{"compound": "diamond-cubic germanium", "system": "single point on the r2SCAN geometry", "method": "r2SCAN0", "computed minimum direct band gap [eV]": 1.50}
{"compound": "Gd3Ga5O12 garnet", "method": "HSEsol", "B0 [GPa]": 183, "experimental value": "bulk modulus 172 GPa (garnet, single crystal, 298 K, from single-crystal stiffnesses)"}
{"compound": "fluorite zirconium oxide", "method": "HSEsol", "lattice parameter a [angstrom]": 5.038, "experimental value": "a = 5.08 Å (fluorite)"}
{"compound": "huntite-type gadolinium iron borate", "method": "r2SCANh", "elastic modulus C33 [GPa]": 221, "elastic modulus C44 [GPa]": 51.8, "elastic modulus C66 [GPa]": 75.4}
{"compound": "NdFeO3", "space_group": "Pnma", "system": "on the r2SCAN+U structure", "method": "PBEsol with its own U and V", "remark": "4f levels left out", "computed VBM–CBM gap [eV]": 3.14, "experimental value": "optical gap 2.06 eV (orthorhombic)"}
{"compound": "α-KNO3", "space_group": "Pnma", "method": "BLYP", "computed VBM–CBM gap [eV]": 2.96}
{"compound": "L12 Cu3Au", "space_group": "Pm-3m", "method": "r2SCAN0", "average volume per atom [Å³/atom]": 13.1, "experimental value": "volume 13.08 Å³/atom (diffraction)"}
{"compound": "Co2 Na7 O6", "space_group": "C2/c", "system": "single point on the r2SCAN geometry", "method": "HISS", "computed minimum direct band gap [eV]": 2.24}